Calculated properties

[vdW-DF-cx] ordered HgPdSe1.5S0.5 (space group P1): calculated E_gap = 0.37 eV
[r2SCAN+U] La3DyFe4O12 (space group Pm) (remark: 4f levels left out): calculated E_gap = 2.68 eV
[hybrid DFT (HSE06)] Ba2MgPuO6 (space group Fm-3m): calculated E_gap = 2.72 eV
[GW (G₀W₀@r2SCAN)] NaSbSe2 (space group P21/c), start: r²SCAN: calculated E_gap = 1.29 eV [measured: NaSbSe2 (Fm-3m): band gap 1.3 eV (298 K, approximate)]
[r2SCAN+U] K2Fe(SO4)F2 (space group P21/m): calculated E_gap = 3.50 eV
[GW (G₀W₀@HSE06)] Ca3SbCl3 (space group Pm-3m): calculated E_gap = 3.99 eV
[hybrid DFT (HSE06)] LiAg2SbS3 (space group Cc): calculated E_gap = 2.03 eV
[r2SCAN+U] Fe2SiO4F (space group C2/c): calculated E_gap = 0.42 eV
[DFT (r2SCAN)] KVBr3 (space group P21/c): calculated E_gap = 2.52 eV
[r2SCAN+U] MgMoO3(SeO3) (space group R-3): calculated E_gap = 3.00 eV
[hybrid DFT (HSE06)] phosphorus(III) iodide (space group P63): calculated E_gap = 2.62 eV
[r2SCANh] Mn2TlAsTe (space group I4mm): calculated E_gap = 1.40 eV
[DFT-PBE] zirconium monoarsenide (space group Pnma): calculated E_gap = 0.00 eV [measured: ZrAs (P63/mmc): band gap 0 eV (metallic, no gap)]
[hybrid DFT (HSE06)] Na2FeAgAs2 (space group P-4m2): calculated E_gap = 0.53 eV
[hybrid DFT (HSE06)] BaMg3Se4 (space group P-3m1): calculated E_gap = 1.98 eV
[hybrid DFT (HSE06)] vacancy-ordered double perovskite rubidium hexachlorotellurate(IV) (space group Fm-3m): calculated E_gap = 3.27 eV [measured: optical gap 2.38 eV (300 K, diffuse reflectance)]
[DFT (r2SCAN)] NaAlGe2As4 (space group I-4): calculated E_gap = 0.49 eV
[GW (G₀W₀@r2SCAN)] Ba2SmInSe5 (space group Cmc21) (remark: 4f levels left out): calculated E_gap = 2.43 eV
[DFT (r2SCAN)] CrMn2FeP4 (space group Cc): calculated E_gap = 0.00 eV
[hybrid DFT (HSE06)] MgNbO3 (space group P-1): calculated E_gap = 1.70 eV
[G0W0 with spin-orbit coupling] sodium tetrafluoroaurate(III) (space group I4/mcm): calculated E_gap = 6.21 eV
[hybrid DFT (HSE06)] CsBa2LuPa2O9 (space group P-3m1): calculated E_gap = 5.18 eV
[hybrid DFT (HSE06)] silicon monoarsenide (space group P2/m): calculated E_gap = 1.97 eV [measured: SiAs (C2/m): band gap 1.45 eV (powder, diffuse reflectance)]
[hybrid DFT (HSE06)] KTl2BiF6 (space group Fm-3m): calculated E_gap = 4.44 eV
[DFT-PBE] KCr3O8 (space group C2/m): calculated E_gap = 0.76 eV
[DD-r2SCANH with spin-orbit coupling] NaLiTe (space group Pnma): calculated E_gap = 3.82 eV
[hybrid DFT (HSE06)] CsKSe (space group Pnma): calculated E_gap = 3.19 eV
[hybrid DFT (HSE06)] magnesium disulfate (space group P1): calculated E_gap = 7.62 eV
[r2SCANh] NaSr2LaTi4O12 (space group P-42m): calculated E_gap = 3.15 eV
[r2SCAN+D3] LiI·6H2O (space group R-3): calculated E_gap = 4.57 eV
[DFT (r2SCAN)] Na4Al3Si3O13 (space group C2): calculated E_gap = 2.00 eV
[DFT (r2SCAN)] Fe4GeN5 (space group P1): calculated E_gap = 0.00 eV